antimony sulphoiodide (No. 62) by rev-vdW-DF2 -> calculated largest energy gap near the Fermi level 1.549 eV, calculated energy separation between the highest filled and lowest empty states 1.549 eV; vs measured: band gap 1.9 eV (powder, room-temperature diffuse reflectance)
Ba$_3$HfTi$_2$O$_9$ (No. 25), K substitutional on Ba (K$_\text{Ba}$) (site 1 of 2), substituted fraction x = 1/6 by r2SCAN+rVV10 -> substitution energy 4.73 eV
Al$_3$Ag (111) (No. 221), 14.1 Å thick by RPBE+D3 (remark: doubtful: it includes the strain energy of another functional's geometry) -> surface formation energy 0.92 J/m²
germanium(IV) selenide (No. 164), isolated sheet, 4-layer by RPBE+SOC -> calculated E$_g$ 0.00 eV; vs measured: bulk GeSe2 (amorphous): optical gap 2.18 eV (298 K, Tauc gap)